Formula	Space group	Case	Method	Average volume per atom [Å^3/atom]	expt.
Ga4AsSb3	Cm	at 0.5 GPa	PET-OMat-S (machine-learned potential)	28	-
PdIr3Si2	P-3m1	at 3 GPa	SevenNet-0 (machine-learned potential)	14	-
klockmannite CuSe	P63/mmc	-	rev-vdW-DF2	20	volume = 19.31 Å³/atom (diffraction)
YbMn2Sb2	P-3m1	-2% biaxial strain in the (0001) plane	r2SCAN+rVV10	25	unstrained YbMn2Sb2 (P-3m1): volume = 26.35 Å³/atom (diffraction)